Computed values

| formula | symmetry | system | theory | remark | volume [Å³ per atom] | measured |
|---|---|---|---|---|---|---|
| Sn4SSe3 | P4/mmm | - | PET-OMAD-S (machine-learned potential) | - | 25.7 | - |
| NbRuCoAl | P4mm | - | SevenNet-0 (machine-learned potential) | doubtful: it relaxed to a cell whose proportions differ from the given one's by over 8% | 13.9 | - |
| CSi7 | R3 | - | DFT-PBE | - | 16.2 | - |
| cubic FeMnNi₆ | #225 | - | MEAM (force field) | - | 11.3 | - |
| hexagonal CaIn₂P₂ | #194 | - | PET-MAD-S 1.6 (machine-learned potential) | - | 24.9 | volume 24.39 Å³/atom (90 K, diffraction) |
| monoclinic AsNbO₁₀Ta₂ | #6 | - | MACE-MPA-0 (machine-learned potential) | - | 13.8 | - |
| orthorhombic barium fluoride | #62 | - | DFT-PBE | - | 19.1 | BaF2 (Fm-3m): volume 19.86 Å³/atom (diffraction) |
| tetragonal Li₄O₄Re | #87 | - | CHGNet 0.3.0 (machine-learned potential) | doubtful: it relaxed to a cell whose proportions differ from the given one's by over 8% | 9.7 | - |
| orthorhombic CSnTeZn | #24 | (001) in-plane biaxial strain of +1% | PET-OMat-S (machine-learned potential) | - | 22.7 | - |
| Nb3Ir | Pm-3n | - | DFT-PBEsol | - | 16.7 | volume 16.89 Å³/atom (diffraction) |
| rock-salt lead selenide | #225 | uniaxial strain ε = -1% along [111] | DFT (LDA) | - | 27.0 | unstrained PbSe (Fm-3m): volume 28.45 Å³/atom (120 K, diffraction) |
| CoCuGe2 | Pmn21 | +0.5% biaxial strain in the (100) plane | SevenNet-0 (machine-learned potential) | - | 14.0 | - |